1. tetragonal Mg-Ni-Ag compound Mg2NiAg (P4/mmm, tetragonal), (110) slab, film 10.8 angstroms in thickness: r2SCAN density of states within about 0.2 eV of the Fermi level 0.450 states/eV per atom
2. rocksalt SrS, (110) slab, film 10.6 angstroms in thickness: TASK ionization potential 4.02 eV
3. orthorhombic W2Nb2Ge3Si5 (Pmm2, orthorhombic), neutral Ge-site vacancy (site 3 of 3), relative to the pure elements, supercell of 24 atoms: PET-OMat-S (machine-learned potential) defect formation energy 2.30 eV
4. tetragonal magnesium iridium gallium boride Mg2Ir5GaB2 (P4/mbm, tetragonal), substitutional Zn on the Ga site, 1/4 substitution: rev-vdW-DF2 density of states within about 0.4 eV of the Fermi level 0.323 states/eV per atom
5. tetragonal Al2SSe2 (I4_1md, tetragonal), neutral S-site vacancy, 30-atom simulation cell: rev-vdW-DF2 calculated widest gap near the Fermi level 1.159 eV, calculated gap between filled and empty levels 1.159 eV
6. MnNiAl2 (P4/mmm): rVV10 net moment 0.52 μB per atom [expt.: Ni0.5Mn0.5Al (alloy, Pm-3m): saturation moment per atom = 0.385 μB (4 K, vibrating sample magnetometry)]
7. monoclinic iron oxide Fe5O8 (C2/m, monoclinic), (100) slab, film 14.3 angstroms in thickness: r2SCAN density of states within about 0.2 eV of the Fermi level 0.158 states/eV per atom, spin polarisation near the Fermi level -53.79 %, largest spin moment on one atom 4.044 μB
8. Ir, (0001) film, about 13 Å thick, with Ru for the outermost Ir: PBEsol+DMFT calculated band gap 0.00 eV
9. tetragonal Mn-Fe-Pt-Al compound MnFe3Pt2Al6 (I4mm, tetragonal): PET-OMat-S (machine-learned potential) volume 12.8 Å³ per atom
10. SrLa5Au6 (Cmmm), (010) surface, 7.9 Å film: MACE-MPA-0 (machine-learned potential) surface energy 0.69 J/m²
11. monoclinic hafnium tantalum vanadium carbide HfTa4VC4 (P2/m, monoclinic), substitutional N on the C site (next to 2 Hf, 3 Ta and 1 V), 1/16 substitution: r2SCAN density of states within about 0.4 eV of the Fermi level 0.341 states/eV per atom
12. MnAsSe (P21/c): PBEsol energy of formation -0.35 eV per atom
13. orthorhombic zirconium vanadium nickel oxide Zr6VNiO2 (Amm2, orthorhombic): PBEsol+DMFT largest lasting moment of a d shell in the paramagnet 1.016 μB, largest instantaneous moment of a d shell 2.147 μB, mass enhancement of the quasiparticles 1.399
14. cubic zirconium vanadium nitride ZrV3N4 (Pm-3m, cubic): PBEsol+DMFT largest lasting moment of a d shell in the paramagnet 0.915 μB, largest instantaneous moment of a d shell 1.937 μB, mass enhancement of the quasiparticles 2.217
15. Nb3Ir (Pm-3n), Mn substituting for Ir, 1 in 8: r2SCAN lattice constant a 5.140 Å, mean distance from the doped site to its 12 nearest neighbours 2.841 Å, change in volume per atom -0.532 %
16. tetragonal TiZr3La2Ba2N10 (I4mm, tetragonal): PET-MAD-S 1.6 (machine-learned potential) energy of formation -1.38 eV per atom